Simulation summary

Within MACE-MPA-0 (machine-learned potential), Ni$_{2}$AuCu in P4mm is found to have a volume of 13 Å³/atom.
In2BiSe in C2/m was studied in LDA, where its volume equals 27 Å³/atom.
Within PET-MAD-S 1.6 (machine-learned potential), MoTaNbAlC$_{3}$ in Pm is found to have a volume of 12 Å³/atom.
Within GGA-PBEsol, Co8NiPt2 in Cm is found to have a volume of 11 Å³/atom.
Rb$_{2}$TlP in Amm2 was studied in MACE-MPA-0+D3(BJ) (machine-learned potential), where its volume equals 36 Å³/atom.
Within r²SCAN, MgNi$_{3}$PdAg$_{4}$ in Imm2 is found to have a volume of 15 Å³/atom.
Within MACE-MPA-0+D3(BJ) (machine-learned potential), Cd2Hg4SeS5 in P1 is found to have a volume of 26 Å³/atom.
Within MACE-MPA-0+D3(BJ) (machine-learned potential), CaMgO$_{6}$ in C2 is found to have a volume of 11 Å³/atom.
InBSb2 in P3m1 was studied in GGA-PBEsol, where its volume equals 25 Å³/atom.
Within HSE, Rb$_{2}$KAs in Cmcm is found to have a volume of 41 Å³/atom.
HfIrCuAl in F-43m was studied in PET-OMAD-S (machine-learned potential), where its volume equals 15 Å³/atom.
CuAl$_{4}$ in I4/mmm was studied in LDA, where its volume equals 14 Å³/atom.
SrCaU$_{2}$O$_{8}$ in P2/m was studied in GGA-PBEsol, where its volume equals 13 Å³/atom.
In the lab, Zr2Si (I4/mcm) shows a volume of 19.39 Å³/atom (diffraction). Zr2Si in I4/mcm was studied in r²SCAN, where its volume equals 19 Å³/atom.
Ti$_{3}$Co$_{2}$Al$_{3}$ in P-62m was studied in r²SCAN, where its volume equals 14 Å³/atom.
Within HSE, Zr2Ag3PdSn2 in Pn-3m is found to have a volume of 19 Å³/atom.
Within GGA-PBEsol, Zr$_{2}$S in Cmcm is found to have a volume of 20 Å³/atom.
Within r²SCAN, Hf2Cu2SnSiAs2 in P-4m2 is found to have a volume of 17 Å³/atom.
Within r2SCAN+rVV10, TiSn4S5Se5 in Cm is found to have a volume of 24 Å³/atom.
Within r²SCAN, Mg6AgAl in I4/mmm is found to have a volume of 21 Å³/atom.
RaCa2As2 in P-3m1 was studied in r²SCAN, where its volume equals 34 Å³/atom.
TiNi$_{2}$Cu in P4/mmm was studied in r²SCAN, where its volume equals 12 Å³/atom.
Within r²SCAN, Rb$_{2}$PdBrCl$_{2}$I in Amm2 is found to have a volume of 36 Å³/atom.
Within GGA-PBEsol, Co3Zn in R-3m is found to have a volume of 11 Å³/atom.
Within HSE, Sc$_{2}$NbB$_{6}$ in P6/mmm is found to have a volume of 10 Å³/atom.
CoSn in P6$_{3}$/mmc was studied in MACE-MPA-0 (machine-learned potential), where its volume equals 17 Å³/atom.
Within MACE-MPA-0 (machine-learned potential), CsGaH$_{2}$ in P2$_{1}$/m is found to have a volume of 23 Å³/atom.
Sc$_{5}$SiSe$_{5}$ in C2/m was studied in GGA-PBEsol, where its volume equals 21 Å³/atom.
Within SevenNet-l3i5 (machine-learned potential), CaRhFeAsP in C2 is found to have a volume of 16 Å³/atom.
Within r2SCAN+D3(BJ)-ATM, IrIn$_{3}$ in Cmcm is found to have a volume of 21 Å³/atom.
Within PET-OMat-S (machine-learned potential), Ir2Co4Pt in C2 is found to have a volume of 13 Å³/atom.
Within GGA-PBEsol, LaPdSiGe in Amm2 is found to have a volume of 20 Å³/atom.